MACE-MPA-0 (machine-learned potential) predicts that CMoRuV (P-3m1) has a wavenumber of the lowest-lying optical phonon at the Brillouin zone centre (negative if imaginary) of 56.56 cm⁻¹.

DFT (PBEsol) predicts that BiBr6Li2Rb (R-3) has a me* of 0.71 mₑ.

HSE06 hybrid DFT predicts that chalcopyrite MgP2Si has a calculated bandgap of 2.0 eV. When MgP2Si (I-42d) is measured, the band gap is 2.03 eV (chalcopyrite, 298 K, pseudodirect, E perpendicular to c, photoconductivity).

TASK gives ordered Na0.5Rb0.5BiS2 (C2) a calculated bandgap of 2.7 eV.

r2SCAN meta-GGA gives W4Ti3 (R3m) a room-temperature resistivity of 33 μΩ cm.

rMS-RPBEl predicts that L12 Pt3Sn (Pm-3m) (-0.5% biaxial strain parallel to (111)) has a volume per atom of 16 Å³/atom. As measured, unstrained Pt3Sn (Pm-3m) has a volume of 16.00 Å³/atom (diffraction).

r2SCAN meta-GGA predicts that CsInTe2 (I-4m2) has a me* of 0.18 mₑ.

HSE06 hybrid DFT gives MnFe2Ga (Fm-3m) (remark: not the ground state; doubtful) a volume per atom of 14 Å³/atom.